| Compound | Space group | System | measured | Method | Theoretical band gap [eV] |
|---|---|---|---|---|---|
| h-BN | P63/mmc | started as P63/mmc | band gap 5.9 eV (hexagonal) | DD-r2SCANH | 6.53 |
| SrAg2Te2 | P-3m1 | - | - | MS2 | 1.12 |
| L12 MnPt3 | Pm-3m | +0.8% biaxial strain in the (110) plane | - | PBEsol+SOC | 0.00 |
| Sn2PtS3Se3 | P3m1 | +1.2% uniaxial strain along [0001] | - | HSE06+D3(BJ) | 0.82 |
| orthorhombic SiS2 | Ibam | - | - | r2SCAN+D4 | 3.14 |
| Sc3Co6In2Ga | C2/m | - | - | DFT-HSE06 | 0.00 |
| Nb2GaAl3 | R-3m | - | - | TM | 0.00 |
| InAl3As4 | P-43m | - | - | DFT-PBEsol | 1.30 |
| SrHfO3 | R-3c | - | SrHfO3 (cubic perovskite, Pm-3m): band gap 6.1 eV | vdW-DF3-opt1 | 4.19 |
| Mg2Cd2STe3 | Pmm2 | - | - | DFT-HSE06 | 1.93 |
| AuAlTe2 | I-42d | - | - | HSEsol | 1.04 |
| MgHfPt4Zn2 | P4/mmm | - | - | HISS | 0.00 |
| CsTl2TaO4 | Cm | - | - | DFT-PBEsol | 3.10 |
| MgTa2S6 | C2/m | - | - | DFT-HSE06 | 2.34 |
| Hf3Pt3Ge2C | I-4m2 | on the lattice of Ti3Pt3Ge2C | - | PBEsol0 | 1.66 |
| Li2HgSiSSe3 | Cm | - | - | DD-RSH-CAM | 2.70 |
| Nb3V2Ge | Cmmm | - | - | DFT-HSE06 | 0.00 |
| Ca2BiInS5 | Cmc21 | - | - | DFT-r2SCAN | 1.92 |
| Hf2PtPd | Cmmm | - | - | optB88-vdW | 0.00 |
| GeSe2O6 | P21/c | +1% biaxial strain in the (100) plane, other dimensions held | unstrained GeSe2O6 (P21/c): band gap 5.27 eV (powder, optical diffuse reflectance) | PBEsol0 | 6.41 |
| Cu2ZnSiS4 | Pc | -1.5% biaxial strain in the (001) plane | unstrained Cu2ZnSiS4 (orthorhombic, wurtzite-derived, Pmn21): band gap 3.25 eV | DFT-HSE06 | 3.13 |
| ZrMoSe3Te | P3m1 | +4.5% shear strain between [1-100] and [0001] | - | DFT (LDA) | 0.00 |
| MnAu5 | P-62m | at 6 GPa | - | DFT-HSE06 | 0.00 |
| Cs2BaH4 | I4/mmm | - | - | DFT-r2SCAN | 2.85 |
| KLiGa2S4 | I-4 | - | - | PBE0 | 4.41 |
| bismuth sulfide bromide | P21/m | -1.6% biaxial strain in the (100) plane | unstrained BiSBr (SbSI type, Pnma): band gap 1.88 eV | DD-r2SCANH | 2.56 |
| K2Cs2SSe | P4mm | - | - | MS2 | 2.28 |
| BaZnOTe | P3m1 | - | - | HISS+SOC | 2.99 |
| SnPtS3Se | Cm | +3% uniaxial strain along [001], other dimensions held | - | MS-PBEl | 0.79 |
| Mg6SeS5 | P-62m | - | - | DFT-HSE06 | 4.20 |
| MgHgS2 | R3m | at 1 GPa | - | DFT-PBEsol | 0.73 |
| ZnCdSn2Sb4 | I-4 | - | - | DFT-HSE06 | 0.28 |